Calculated properties

crystal, symmetry, case, experiment, method, remark, result
HgBr2 (mercuric bromide), No. 36, under an applied pressure of 1.5 GPa, "HgBr2 (Cmc21): a = 4.628, b = 6.802, c = 12.476 Å (diffraction, on the paper's own axes); HgBr2 (Cmc21) at ambient pressure: density = 6.11 g/cm³ (298 K)", r²SCAN+D3(BJ), doubtful, cell length a 4.214 angstrom; lattice parameter b 6.832 angstrom; calculated density 6.839 g cm⁻³; ⟨d_NN⟩ 2.532 angstrom; shortest Br–neighbor distance in the first coordination shell 2.532 angstrom; d_max from Br to its first coordination shell 2.533 angstrom
SiP2O7, P63/m, -, "SiP2O7 (AIII, monoclinic, P21/c): density = 3.046 g/cm³ (single crystal, X-ray density, X-ray diffraction)", r2SCAN meta-GGA, -, cell length a 4.717 angstrom; c lattice constant 12.01 angstrom; calculated density 2.901 g cm⁻³